Calculations on BaIn2Sb4 (space group Pnma) with DFT-HSE06 yield a calculated minimum direct band gap of 0.65 eV. Experiment gives it a band gap of 0.1 eV (approximate).
With rVV10, we obtain for 2H-GaS a calculated minimum direct band gap of 1.14 eV. Experiment gives it a smallest direct gap of 2.92 eV (modulated reflectance at room temperature).
With DFT-HSE06, we obtain for ordered Cd0.25Zn0.75Se (space group P-43m) a calculated minimum direct band gap of 2.15 eV. Measurements on Cd0.25Zn0.75Se (alloy, F-43m) find a band gap of 2.46 eV (film, 15 K, photoluminescence).
With DFT-HSE06, we obtain for CsUO3F (space group P21/m) a calculated minimum direct band gap of 4.07 eV.